DFT results

When SbTeI (C2/m) is measured, the volume is 34.63 Å³/atom (diffraction). r2SCAN+D3(BJ) predicts that trigonal SbTeI (P3m1, no. 156) has a volume of 36.4 Å³ per atom. DFT-HSE06 gives Sb3AsNb4O16 (P1) (remark: doubtful) a mean electron effective mass of 2.07 electron masses. PET-MAD-S 1.6 (machine-learned potential) predicts that Ir2PdZn3 (P4/mmm) has a highest zone-centre vibration of the computed cell of 233.4 cm⁻¹. DFT-HSE06 predicts that hexagonal Ca3SeC3 (P-6m2, no. 187) (+2% isotropic strain within the (0001) plane) has a calculated smallest direct gap of 2.635 eV, an energy relative to the unstrained cell of 7.521 meV/atom and a mean in-plane stress, positive in tension of 3.133 GPa. HISS predicts that trigonal Ga3NPSb (P3m1, no. 156) has a calculated band gap of 0.00 eV. TASK gives tetragonal K2TlInCl8 (I-4, no. 82) a mean electron effective mass of 2.94 electron masses. DFT-HSE06 predicts that PdAuAgGa (I-4m2) has a formation energy of -0.30 eV per atom. DFT-PBEsol predicts that monoclinic MgCu2SiSeTe3 (Cm, no. 8) has a calculated band gap of 0.67 eV. DFT (LDA) gives rhombohedral WTi5 (R32, no. 155) a formation energy of 0.08 eV per atom. HISS gives VPd7 (I4/mmm) (+2% uniaxial strain along [110], other dimensions held) a density of states within about 0.2 eV of the Fermi level of 0.397 states/eV per atom, an energy relative to the unstrained cell of 5.137 meV/atom and a uniaxial stress, positive in tension of 5.274 GPa. PBEsol+SOC gives CaLu2S3 (P-3m1) a density of states within about 0.2 eV of the Fermi level of 0.307 states/eV per atom. DFT-PBEsol gives rhombohedral TaNbMo3 (R3m, no. 160) a bulk modulus of 246 GPa. DFT (LDA) predicts that Cr2Ru (Fd-3m) has a calculated band gap of 0.00 eV. DFT-r2SCAN gives tetragonal SrRu2As2 (I4/mmm, no. 139) a volume of 19.9 Å³ per atom. MGGAC gives orthorhombic AgZn2AlSe2S2 (Fmm2, no. 42) a hole mass (harmonic mean over directions) of 1.058 m_e. DFT (LDA) gives hexagonal Hf3Si5 (P-62m, no. 189) a volume of 15.7 Å³ per atom. PET-OMat-S (machine-learned potential) predicts that HfRu2In (P4/mmm) has an elastic constant C44 of 86.72 GPa, a Poisson's ratio (Hill average) of 0.302, a longitudinal speed of sound in a polycrystal of 4.875 km/s, a transverse speed of sound in a polycrystal of 2.597 km/s and an elastic Debye temperature of 337.4 K. DFT-r2SCAN gives orthorhombic Mg2CdO3 (Immm, no. 71) a volume of 12.2 Å³ per atom. DD-r2SCANH gives rhombohedral KI2 (R-3m, no. 166) a calculated smallest direct gap of 2.928 eV. DD-RSH-CAM predicts that monoclinic BaSr5SSe3Te2 (Cm, no. 8) has a calculated smallest direct gap of 3.408 eV. DFT-PBEsol predicts that rhombohedral Sb2ScAlO6 (R3m, no. 160) (strained +1.5% in shear between [1-100] and [0001]) has a calculated smallest direct gap of 3.172 eV. HSE06+D3 gives orthorhombic F (Fmmm, no. 69) (under 2 GPa) (remark: doubtful: two programs disagree under rVV10) a calculated band gap of 5.63 eV. DFT-PBEsol gives triclinic Ru4Al3In9 (P1, no. 1) (+1.2% isotropic strain within the (001) plane) a lowest optical phonon at the zone centre (negative if imaginary) of 46.17 cm⁻¹. r2SCAN+SOC predicts that orthorhombic Y2B3C (Imm2, no. 44) (remark: doubtful: it includes the strain energy of another functional's geometry) has an energy of mixing from YB2 and YC2 in the P6/mmm structure of -64.96 meV/atom. DFT-PBEsol predicts that Pd2Au (I4/mmm) has a resistivity from phonons at 300 K (in the basal plane) of 7.067 μΩ cm, a resistivity from phonons at 300 K (along c) of 7.673 μΩ cm, an electron-phonon coupling constant λ of 0.216 and an electrons' mean free path at 300 K of 14.45 nm. DFT-HSE06 gives tetragonal Ba2AgCuS4 (P4/mmm, no. 123) a calculated band gap of 0.00 eV. PET-OMat-S (machine-learned potential) gives Mg2CdZnTe4 (Cm) a volume of 33.7 Å³ per atom. DFT-PBEsol gives Li2BiSbSe4 (P2/m) a calculated band gap of 0.67 eV. PET-OMat-S (machine-learned potential) predicts that hexagonal WVTiC3 (P-6, no. 174) has an elastic constant C44 of 108.6 GPa, a Poisson's ratio (Hill average) of 0.281, a longitudinal speed of sound in a polycrystal of 7.493 km/s, a transverse speed of sound in a polycrystal of 4.137 km/s and an elastic Debye temperature of 634.5 K. AM05 gives orthorhombic Y2PdGe (Amm2, no. 38) a calculated band gap of 0.00 eV. DFT-HSE06 predicts that tetragonal NbCo3Al2 (P4/mmm, no. 123) (under 5 GPa) has a lowest optical phonon at the zone centre (negative if imaginary) of 145.4 cm⁻¹. SevenNet-0 (machine-learned potential) gives tetragonal Be5S4Te (I-4m2, no. 119) (remark: without LO-TO splitting) a highest zone-center phonon frequency of 612 cm⁻¹.